Calculations on layered hexagonal GaN alloyed with Zn and Zr (16.7% and 16.7% of the cation sublattice, respectively), flat layers imposed (epitaxially strained to the (0001) plane of the wurtzite phase at +2% biaxial strain, single Ga$_{32}$Zn$_8$Zr$_8$N$_{48}$ SQS) with LDA (remark: not checked against measurements) yield a lattice parameter a of 3.303 Å and a c-axis lattice constant of 4.793 Å.
Calculations on rutile TiO$_2$:Zn (1 Zn_Ti + 1 Zn_i per 8 f.u.) (lowest in energy of the arrangements tried, relaxed to σ$_{ij}$ = 0, Cm space group, indexed on the ideal rutile cell with a ≤ b) with LDA (remark: not checked against measurements; functionals give different forms of the rutile cell; the relaxation didn't fully converge) yield a lattice parameter a of 4.556 Å, a length of lattice vector b of 4.704 Å, a c lattice parameter of 2.945 Å, a cell volume per formula unit of 31.55 Å3 and a largest departure of a unit-cell angle from 90° of 0.8 degrees.
With r²SCAN, we obtain for layered hexagonal GaN alloyed with Be and Ge (4.17% and 4.17% of the cation sublattice, respectively), flat layers imposed (σ = 0, single SQS configuration, Ga$_{44}$Be$_2$Ge$_2$N$_{48}$) (remark: not checked against measurements) a lattice parameter a of 3.275 Å and a c-axis lattice constant of 4.782 Å.
With r²SCAN, we obtain for flat-held layered hexagonal Al$_{0.75}$Sc$_{0.25}$N containing P substituents on 2.08% of anion sites (σ = 0, single SQS configuration, Al$_{36}$Sc$_{12}$PN$_{47}$) (remark: not checked against measurements) a lattice parameter a of 3.406 Å and a c-axis lattice constant of 4.311 Å.
With r2SCAN+rVV10, we obtain for Zr-doped rocksalt ZnO with Zr on 2.08% of cation sites and charge-compensating cation vacancies on 2.08% (σ = 0, single SQS configuration, Zn$_{46}$ZrO$_{48}$) (remark: not checked against measurements) a lattice parameter a of 4.261 Å.
Measurements on Rh2Si (Pnma) find a = 5.41, b = 3.93, c = 7.38 Å (X-ray diffraction, on the paper's own axes). Calculations on Rh$_2$Si (Pnma, No. 62) (Co$_2$Si-type, b < a < c) with RPBE yield a lattice parameter a of 5.531 Å, a length of lattice vector b of 3.975 Å and a c lattice constant of 7.447 Å.
Calculations on the polar Pca2₁ phase of ZrO$_2$ with 3.12 cat.% Si and 3.12 cat.% Ce (σ = 0, single SQS configuration, Zr$_{30}$SiCeO$_{64}$) with r²SCAN (remark: not checked against measurements) yield a lattice parameter a of 5.309 Å, a unit-cell dimension along the b axis of 5.073 Å and a c-axis lattice constant of 5.099 Å.
With r2SCAN+rVV10, we obtain for anatase TiO2 with 1 Be for Ti and 1 W for Ti in 16 formula units (lowest arrangement found, stress-free, space group P1, the ideal anatase cell's axes a ≤ b) (remark: not checked against measurements) a lattice parameter a of 3.772 Å, a length of lattice vector b of 3.801 Å, a c lattice parameter of 9.466 Å, a cell volume per formula unit of 33.92 Å3 and a largest departure of a unit-cell angle from 90° of 0.7 degrees.
With r²SCAN, we obtain for polar o-ZrO$_2$ with 6.25% of the cations replaced by Nd and 1.56% of the O sites left vacant as compensation ((001) film, 0% epitaxial strain, one Zr$_{30}$Nd$_2$O$_{63}$ SQS supercell) (remark: not checked against measurements) a lattice parameter a of 5.311 Å, a unit-cell dimension along the b axis of 5.096 Å and a c-axis lattice constant of 5.137 Å.
With r2SCAN+rVV10, we obtain for a perovskite SrZrO$_3$/BaZrO$_3$ (110) superlattice (1/1 cation-plane stacking, stress-free, P42/nmc, pseudocubic a ≤ b) (remark: not checked against measurements) a lattice parameter a of 4.151 Å, a length of lattice vector b of 4.151 Å, a c lattice parameter of 4.147 Å, a cell volume per formula unit of 71.45 Å3 and an average cation–anion–cation bond angle between linked octahedra of 162.5 degrees.
With r2SCAN+rVV10, we obtain for perovskite SrTiO3 with 3 Nd for Sr and 3 Al for Ti in 8 formula units (one quasi-random cell, stress-free, space group P1, pseudocubic axes a ≤ b ≤ c) (remark: not checked against measurements) a lattice parameter a of 3.824 Å, a length of lattice vector b of 3.828 Å, a c lattice parameter of 3.863 Å, a cell volume per formula unit of 56.54 Å3, an average cation–anion–cation bond angle between linked octahedra of 167.7 degrees and a largest departure of a unit-cell angle from 90° of 0.2 degrees.
Experimentally, LuAlSi (Cmcm) has a = 3.96, b = 10.049, c = 5.607 Å (295 K, powder X-ray diffraction, on the paper's own axes). With r²SCAN, we obtain for LuAlSi (Cmcm, No. 63) a lattice parameter a of 3.9441 Å, a length of lattice vector b of 9.9928 Å and a c lattice constant of 5.5839 Å.
Calculations on layered hexagonal GaN alloyed with Sr and Zr (4.17% and 4.17% of the cation sublattice, respectively), flat layers imposed (σ = 0, single SQS configuration, Ga$_{44}$Sr$_2$Zr$_2$N$_{48}$) with r²SCAN (remark: not checked against measurements) yield a lattice parameter a of 3.360 Å and a c-axis lattice constant of 4.776 Å.
Calculations on a B1-MgO/B1-ZnO (111) superlattice (R-3m structure, 1/1 cation layers per period, no external stress, a ≤ b ≤ c in pseudocubic notation) with r2SCAN+rVV10 (remark: not checked against measurements) yield a lattice parameter a of 4.223 Å, a length of lattice vector b of 4.223 Å, a c lattice parameter of 4.223 Å, a cell volume per formula unit of 18.83 Å3 and a largest departure of a unit-cell angle from 90° of 0.2 degrees.